Simulation summary

MnRh₂In (space group R3̄m) by rMS-RPBEl -> electronic DOS in a window of about ±0.4 eV centered on the Fermi energy 0.483 states/eV per atom, largest local magnetic moment (spin contribution) 3.981 Bohr magnetons
Sc3Ir2Ni (space group Cmmm) by GGA-PBEsol (remark: without LO-TO splitting) -> highest Γ-point phonon frequency 288 cm-1
SbGa₃P₂As₂ (space group P3m1), at a pressure of 4 GPa by r2SCAN meta-GGA -> lowest zone-center optical phonon frequency (negative if imaginary) -34.99 cm-1
ScPtPd₂ (space group P4/mmm) by HISS -> electronic DOS in a window of about ±0.2 eV centered on the Fermi energy 0.404 states/eV per atom, Fermi-surface average of vF 5.870 10⁵ m/s, shear modulus (VRH average) 72.49 GPa, Hill-averaged Young's modulus 190.8 GPa, second-order elastic constant C11 235.0 GPa, second-order elastic constant C12 165.0 GPa
Sc₄Ti₂MgZnN₂ (space group I4/mmm) by DFT-LDA -> atomic volume 15.5 Å³ per atom
RbSiH3 (space group P21/m) by PET-OMAD-S (machine-learned potential) -> lowest zone-center optical phonon frequency (negative if imaginary) 46.80 cm-1
SnGeBi2Se5 (space group R3m) by HSE06 hybrid DFT (remark: doubtful: the gap is so narrow that the bands may be crossed or inverted) -> computed energy band gap 0.14 eV
ScGa₃Al₄N₈ (space group P3m1) by r2SCAN meta-GGA (remark: without LO-TO splitting) -> highest Γ-point phonon frequency 838 cm-1
Sc₃ZnGa₃Ge₂ (space group P6̄2m) by AM05 -> electronic DOS in a window of about ±0.2 eV centered on the Fermi energy 0.449 states/eV per atom
C₂BiO₃ (space group C2/m), (100) in-plane biaxial strain of -2.4%, no out-of-plane cell relaxation by HSE06+D3 -> lowest zone-center optical phonon frequency (negative if imaginary) 43.26 cm-1
RbNa₂H₃ (space group Immm) by HSE06 hybrid DFT -> computed energy band gap 4.06 eV
RbMg4Sb3 (space group R-3m) by r2SCAN meta-GGA -> lowest zone-center optical phonon frequency (negative if imaginary) 48.66 cm-1, lattice thermal conductivity (κxx + κyy + κzz)/3 at room temperature 2.381 W/m-K, κph(300 K) perpendicular to the c axis 2.748 W/m-K, κph ∥ c at room temperature 1.646 W/m-K, average κL at room temperature (isotopically pure) 2.401 W/m-K
Hg₂Zn₅STe₆ (space group R3m) by HSE06 hybrid DFT -> computed direct band gap 0.520 eV
MgLaAu₂Zn₂ (space group P3̄m1) by rSCAN -> electronic DOS in a window of about ±0.2 eV centered on the Fermi energy 0.565 states/eV per atom
Ti₃GeO₈ (space group C2/m) by DFT-LDA -> computed direct band gap 1.312 eV
Cs₂MoOBr₅ (space group I4mm) by mBEEF -> largest local magnetic moment (spin contribution) 0.919 Bohr magnetons
ScCu₂YO₄ (space group P3̄m1), lattice parameters set to ScCu₂InO₄ values by r2SCAN+D3(BJ)-ATM -> computed energy band gap 2.66 eV
FeO₂ (iron dioxide) (space group P4₂nm), +1.6% uniaxial deformation along [100] by GGA-PBEsol -> atomic volume 8.7 Å³ per atom [measured: unstrained FeO2 (P1): volume 14.21 Å³/atom (diffraction)]
C40 VSi2 (space group P6222) by RPA@r2SCAN -> structural energy difference relative to the P6422 form -0.15 meV atom⁻¹
InBiSb₂Se₂Te₄ (space group Pm) by HSE06+D3(BJ) -> computed direct band gap 0.879 eV
InSnI₂Br (space group Cm) by DFT-LDA (remark: doubtful: it relaxed to a cell whose proportions differ from the given one's by over 8%) -> mh* (harmonic average over directions) 0.317 mₑ
Ge₂BiSbTe₅ (space group Cm) by vdW-DF2 -> heat of formation -0.10 eV atom⁻¹
Mg₃Ga₂O₆ (space group R3m), -0.8% biaxial strain parallel to (0001) by evGW0@r2SCAN -> computed energy band gap 4.94 eV
Pb₄SSe₂Te (space group Cmmm) by HSE06 hybrid DFT -> computed energy band gap 0.68 eV